DFT results

r2SCAN meta-GGA predicts that BeCo2Si [Fm-3m] (on the lattice of MnCo2Si) has a total magnetic moment per atom of 0.11 μB/atom.
DFT-LDA gives TaVGe2 [R-3m] (remark: not the ground state) a total magnetic moment per atom of 0.00 μB/atom.
DFT (PBE) gives Li2CrCoP2 [P-4m2] a total magnetic moment per atom of 0.28 μB/atom.
When SrRuO3 (orthorhombic perovskite, Pnma) is measured, the saturation moment per atom is 0.28 μB. DFT-LDA gives SrRuO3 [P4/mmm] a total magnetic moment per atom of 0.00 μB/atom.
MS2 gives RuCo3Ni2 [Pmmm] a total magnetic moment per atom of 1.06 μB/atom.
rev-vdW-DF2 predicts that MoTi2Se6 [C2/m] (using the MoSn2Se6 cell parameters) has a total magnetic moment per atom of 0.22 μB/atom.
PBEsol+U predicts that CuCrO2 [C2/m] has a total magnetic moment per atom of 0.00 μB/atom.
In experiments on unstrained Fe0.5Ni0.5 (alloy, Fm-3m), the saturation moment per atom is 1.65 μB (magnetisation). DFT (PBE) gives FeNi [P4/mmm] (using the FePt cell parameters) a total magnetic moment per atom of 1.76 μB/atom.
DFT-LDA gives MoCo2 [Fd-3m] (using the NbCo2 cell parameters) a total magnetic moment per atom of 0.29 μB/atom.
r2SCAN+rVV10 predicts that BiMnS3 [C2/m] has a total magnetic moment per atom of 0.00 μB/atom.
When unstrained PtFe (P4/mmm) is measured, the net moment is 1.7 μB/atom. DFT (PBEsol) gives L10 PtFe [P4/mmm] (-4.5% biaxial strain in the (110) plane) (remark: not the ground state) a total magnetic moment per atom of 0.00 μB/atom.
PBE+U gives Ca2CrReO6 [Fm-3m] (using the Sr2CrReO6 cell parameters) (remark: doubtful) a total magnetic moment per atom of 0.10 μB/atom.
In the lab, unstrained Li2CoCl4 (Cmmm) shows a saturation moment per atom of 0.34 μB (powder, in a saturating field, 2.5 K, SQUID magnetisation at 70 kOe). DFT (PBE) gives Li2CoCl4 [Cmmm] (+1% uniaxial strain along [010]) a total magnetic moment per atom of 0.43 μB/atom.
r2SCAN meta-GGA gives TiCo2Ni [P4/mmm] (biaxial ε∥ = +0.8%, (100) plane) (remark: doubtful) a total magnetic moment per atom of 0.45 μB/atom.
DFT-LDA gives a two-dimensional structure of VNbS4 (biaxially strained in plane by +4%) a total magnetic moment per atom of 0.13 μB/atom.
DFT (PBEsol) predicts that EuH2 [Pnma] ((001) in-plane biaxial strain of +1.5%, no out-of-plane cell relaxation) has a total magnetic moment per atom of 2.33 μB/atom.